We ran revTPSS on MgZnSe2 (P3m1) (-0.5% biaxial strain in the (0001) plane) and found that its mean electron effective mass is 0.14 m_e.
We ran DFT (PBEsol) on Na2Te (Fm-3m) (-0.8% biaxial strain in the (001) plane) (remark: without LO-TO splitting) and found that its highest zone-center phonon frequency is 158 cm-1.
When the aluminum nitride AlN ((0001) plane strained biaxially by -2.25%, remaining dimensions unchanged) is calculated with DFT (r2SCAN), the theoretical band gap is 5.21 eV. In experiments on unstrained AlN (P63mc), the band gap is 6.1 eV.
We ran DFT (PBEsol) on the zinc cadmium selenide ZnCdSe2 (No. 115) and found that its volume is 25.2 Å³/atom.
When rock-salt YSe (No. 225) is calculated with DFT (PBEsol) (remark: doubtful), the phonon-limited resistivity at 300 K is 30.1 μΩ cm.
When InBN2 (No. 115) is calculated with DFT (LDA) (remark: doubtful), the static dielectric constant is 16.5.
When K2PdC2 (P-3m1) is calculated with DFT (PBEsol), the lattice constant a is 5.092 Å, the lattice constant c is 5.225 Å, the density is 2.953 g/cm³ and the mean distance to the nearest neighbour is 2.098 Å. In experiments on K2PdC2 (P-3m1), a = 5.106 Å (298 K, neutron powder diffraction).
We ran PET-OMAD-S (machine-learned potential) on half-Heusler ScPtSb (No. 216) (remark: without LO-TO splitting) and found that its highest zone-center phonon frequency is 226 cm-1.
We ran DFT (r2SCAN) on LaCo2B2 (I4/mmm) (+3% uniaxial strain along [001]) and found that its density of states within about 0.2 eV of the Fermi level is 0.429 states/eV per atom, its Drude plasma energy (mean over directions) is 3.830 eV, its Drude plasma energy (in the basal plane) is 3.648 eV, its Drude plasma energy (along c) is 4.170 eV, its resistivity times mean free path, ρλ (mean over directions) is 14.33 10⁻¹⁶ Ω m² and its resistivity times mean free path, ρλ (in the basal plane) is 15.61 10⁻¹⁶ Ω m².
We ran DFT (PBEsol) on D022 NbAl3 (+1% axial strain in the [110] direction) (remark: without LO-TO splitting) and found that its highest zone-center phonon frequency is 362 cm-1.
We ran RPBE on alpha-Ti (P63/mmc) (at 6 GPa) and found that its density of states within about 0.2 eV of the Fermi level is 1.056 states/eV per atom, its mean Fermi velocity is 2.622 10⁵ m/s, its Drude plasma energy (mean over directions) is 3.900 eV, its Drude plasma energy (in the basal plane) is 3.850 eV, its Drude plasma energy (along c) is 3.997 eV and its resistivity times mean free path, ρλ (mean over directions) is 11.44 10⁻¹⁶ Ω m². Experiment gives Ti (P63/mmc) at ambient pressure a plasma energy of 2.52 eV (Drude fit by eye to infrared optical constants).
We ran PET-OMAD-S (machine-learned potential) on the platinum sulfide PtS (No. 131) (at 2.5 gigapascals) and found that its elastic constant C44 is 24.03 GPa, its Poisson's ratio (Hill average) is 0.413, its longitudinal speed of sound in a polycrystal is 4.174 km/s, its transverse speed of sound in a polycrystal is 1.608 km/s and its elastic Debye temperature is 207.4 K.